{"compound": "BaAl2Se4", "space_group": "I422", "method": "DFT-r2SCAN", "density [g/cm³]": 4.130, "mean distance to the nearest neighbour [Å]": 2.544, "lattice constant a [Å]": 8.125, "lattice constant c [Å]": 6.179, "mean distance from the Ba site to its 8 nearest neighbours [Å]": 3.423, "lab value": "BaAl2Se4 (P4/nnc): density = 4.18 g/cm³ (directly measured density)"}
{"compound": "LiTaIrAl", "space_group": "F-43m, no. 216", "system": "under biaxial strain of +4.5% in the (001) plane", "method": "DFT-r2SCAN", "remark": "doubtful", "mean electronic relative permittivity": 19.66, "long-wavelength refractive index (mean over directions)": 4.434}
{"compound": "CaMnSi2O6", "space_group": "R-3, no. 148", "system": "uniaxial strain ε = -3% along [11-20]", "method": "DFT-HSE06", "volume [Å³ per atom]": 12.7, "lab value": "unstrained CaMnSi2O6 (C2/c): volume = 11.48 Å³/atom (diffraction)"}
{"compound": "TiRh3", "space_group": "Pm-3m, no. 221", "method": "r²SCAN-L", "density of states within about 0.2 eV of the Fermi level [states/eV per atom]": 0.934, "mean Fermi velocity [10⁵ m/s]": 4.008}
{"compound": "Ca2RhLiN", "space_group": "P4/mmm", "method": "DFT-PBEsol", "formation energy [eV per atom]": -0.48}
{"compound": "NaAlS2", "space_group": "R3m, no. 160", "method": "PBEsol on HSE06 bands + SOC", "electron mobility at 300 K (mean over directions) [cm²/(V s)]": 75.77, "electron mobility at 300 K (in the basal plane) [cm²/(V s)]": 92.83, "electron mobility at 300 K (along c) [cm²/(V s)]": 41.64}
{"compound": "B2Al2NP3", "space_group": "C2, no. 5", "method": "DFT-HSE06", "formation energy [eV per atom]": -0.46}
{"compound": "Hf2VSe4Te2", "space_group": "P3m1", "method": "rVV10", "lowest optical phonon at the zone centre (negative if imaginary) [cm⁻¹]": 18.02}
{"compound": "Li3Cl2At", "space_group": "Imm2", "method": "rev-vdW-DF2", "elastic Debye temperature [K]": 159.7}
{"compound": "Ba2HfZrN4", "space_group": "I-4, no. 82", "method": "MACE-MPA-0+D3(BJ) (machine-learned potential)", "highest zone-centre vibration of the computed cell [cm⁻¹]": 738.4}
{"compound": "LaY2Ga", "space_group": "P4/mmm", "method": "DFT-PBEsol", "formation energy [eV per atom]": -0.32}
{"compound": "PdPt3Ag2S6", "space_group": "C2/m, no. 12", "method": "DFT-PBEsol", "formation energy [eV per atom]": -0.35}
{"compound": "MgZrIrGa", "space_group": "F-43m, no. 216", "method": "DFT-PBEsol", "remark": "doubtful", "mean electronic relative permittivity": 20.07, "long-wavelength refractive index (mean over directions)": 4.480}
{"compound": "SnSiO4", "space_group": "Cmmm, no. 65", "system": "under biaxial strain of -1.5% in the (001) plane", "method": "DFT-HSE06", "calculated band gap [eV]": 4.39}
{"compound": "KTlPbI4", "space_group": "Cm, no. 8", "method": "DFT-r2SCAN", "highest zone-centre vibration of the computed cell [cm⁻¹]": 106.0, "energy of mixing from Tl2PbI4 and K2PbI4 in the C2/m structure [meV/atom]": -0.046}
{"compound": "In3Al2As4Sb", "space_group": "Imm2", "method": "PET-OMat-S (machine-learned potential)", "formation energy [eV per atom]": -0.26}
{"compound": "Mn4Ru2Al3Ga3", "space_group": "I4/mmm, no. 139", "method": "DFT-PBEsol", "volume [Å³ per atom]": 12.8}
{"compound": "SrTi2Ir3", "space_group": "P4/mmm, no. 123", "method": "SevenNet-l3i5 (machine-learned potential)", "bulk modulus [GPa]": 135}
{"compound": "Rb2TiBrCl5", "space_group": "I4mm, no. 107", "method": "DFT-PBEsol", "remark": "doubtful", "hole mass (harmonic mean over directions) [m_e]": 1.141}
{"compound": "LaIrCu", "space_group": "Imma", "method": "MS-B86bl", "remark": "doubtful: it includes the strain energy of another functional's geometry", "formation energy [eV per atom]": -0.44}
{"compound": "Ga2O3", "space_group": "R3m, no. 160", "system": "under biaxial strain of -0.5% in the (0001) plane", "method": "DFT-r2SCAN", "energy relative to the unstrained cell [meV/atom]": 0.912, "mean in-plane stress, positive in tension [GPa]": -2.638}
{"compound": "GaAlNAs", "space_group": "R3m", "method": "DFT-r2SCAN", "density [g/cm³]": 4.715, "mean distance to the nearest neighbour [Å]": 2.072, "lattice constant a [Å]": 3.558, "lattice constant c [Å]": 35.78, "mean distance from the As site to its 4 nearest neighbours [Å]": 2.355}
{"compound": "Mo2InGaO8", "space_group": "Imm2, no. 44", "method": "DFT-PBEsol", "energy of mixing from MoGaO4 and MoInO4 in the I41md structure [meV/atom]": 9.648, "Poisson's ratio (Hill average)": 0.335, "longitudinal speed of sound in a polycrystal [km/s]": 7.070, "transverse speed of sound in a polycrystal [km/s]": 3.519, "elastic Debye temperature [K]": 524.4}
{"compound": "Ti2WPd", "space_group": "P4/mmm, no. 123", "method": "DFT-HSE06", "calculated band gap [eV]": 0.00}